Q: What does r2SCAN+D3(BJ) give for ordered Si0.5Ge0.5S2 in No. 4?
A: The volume is 23.6 Å3/atom.

Task: estimate the DFT-LDA result for Ag2Pt in No. 164.
Answer: volume 15.4 Å3/atom

Task: estimate the rMS-RPBEl result for Ba2Cu2AsSb in No. 51.
Answer: calculated electronic band gap 0.00 eV

Task: estimate the r²SCAN result for MgCdY6Al4 in No. 123 ((2,2) superlattice).
Answer: volume 24.5 Å3/atom

Q: What does SevenNet-0 (machine-learned potential) give for ScNi4Zn in No. 216?
A: The volume is 12.9 Å3/atom.

Q: What does DFT-LDA give for NiIn2 in No. 140?
A: The DOS near EF (about ±0.4 eV) is 0.476 states/eV per atom.

Q: What does TPSS give for ordered Sc0.5In0.5N in No. 115 ((1,1) superlattice)?
A: The CBM effective mass is 0.25 m_e.

Task: estimate the HSE03 result for a 2D form of InSb2Se (double layer, interlayer rotation 180°, Sb at the Se top site) (remark: doubtful).
Answer: workfunction 5.32 eV

Q: What does GGA-PBEsol give for AgGaS2 in No. 115?
A: The elastic tensor component C44 is 30.03 GPa, the Hill-averaged Poisson ratio is 0.357, the longitudinal wave speed cL in a polycrystal is 4.628 km/s, the transverse elastic wave velocity in the polycrystal is 2.180 km/s and the Debye temperature (elastic) is 265.1 K.
Measurements on AgGaS2 (I-42d) find a Poisson's ratio of 0.37 and a Debye temperature of 255 K (single crystal).

Q: What does r²SCAN give for BaCaPt4Bi2Sb2 in No. 6 ((1,1) superlattice)?
A: The heat of formation is -0.75 eV/atom.

Task: estimate the PET-MAD-S 1.6 (machine-learned potential) result for TaTiSi in No. 127 ((1,1) superlattice).
Answer: heat of formation -0.70 eV/atom

Q: What does r²SCAN give for a 2D form of CoSe (bilayer, parallel stacking, Se above a hollow site)?
A: The DOS near EF (about ±0.2 eV) is 0.852 states/eV per atom.

Task: estimate the GGA-PBEsol result for Ti4CrWAl2Ga2 in Pm (4 + 4 superlattice) (remark: doubtful: differences from other cells or methods may come from unequal k-meshes, smearings or other settings).
Answer: largest local magnetic moment (spin contribution) 2.707 μ_B

Task: estimate the r²SCAN result for Mo2IrCo in No. 123.
Answer: heat of formation -0.08 eV/atom

Task: estimate the GGA-PBEsol result for CrFeIr2 in P2/m (2 + 2 superlattice).
Answer: density 16.41 g/cm3, average nearest-neighbor distance ⟨dNN⟩ 2.530 angstrom, a 4.536 angstrom, lattice parameter b 2.647 angstrom, unit-cell edge length c 8.296 angstrom and interaxial angle β in the conventional cell 90.23 °

Q: What does r2SCAN+rVV10 give for VCrN in No. 162 ((2,2) superlattice)?
A: The DOS near EF (about ±0.4 eV) is 0.868 states/eV per atom.

Task: estimate the GGA-PBEsol result for CdTi2Si in R-3m.
Answer: DOS near EF (about ±0.4 eV) 0.750 states/eV per atom

Q: What does r²SCAN give for VRu3 in No. 221?
A: The density is 10.93 g/cm3, the average nearest-neighbor distance ⟨dNN⟩ is 2.669 angstrom, the a is 3.775 angstrom and the mean bond length at the Ru site for 12-fold coordination is 2.669 angstrom.

Q: What does RPA@r2SCAN give for Ti2Cd in No. 139?
A: The heat of formation is -0.09 eV/atom.

Q: What does GGA-PBEsol give for Ni6MnBi in R-3m (2 + 2 superlattice)?
A: The density is 10.54 g/cm3, the average nearest-neighbor distance ⟨dNN⟩ is 2.486 angstrom, the a is 5.156 angstrom, the unit-cell edge length c is 25.30 angstrom, the mean bond length at the Bi site for 12-fold coordination is 2.633 angstrom and the mean bond length at the Mn site for 12-fold coordination is 2.528 angstrom.

Task: estimate the optPBE-vdW result for AgGaSe2 in No. 115.
Answer: modulus of rigidity (Hill average) 15.34 GPa, Hill Young's modulus EH 41.68 GPa, elastic tensor component C11 75.92 GPa, elastic tensor component C12 24.81 GPa, elastic tensor component C13 42.44 GPa and elastic tensor component C33 72.23 GPa

Task: estimate the HSE result for ordered AlP0.5Sb0.5 in No. 166.
Answer: DOS near EF (about ±0.4 eV) 0.302 states/eV per atom

Q: What does PET-MAD-S 1.6 (machine-learned potential) give for MoPt2-type VPt2 in Immm?
A: The heat of formation is -0.59 eV/atom.
Experiment gives it a formation enthalpy of -111.6 kJ/mol (direct synthesis calorimetry at 1473 K).

Q: What does r²SCAN give for Nb2Te2S in No. 12?
A: The volume is 22.8 Å3/atom.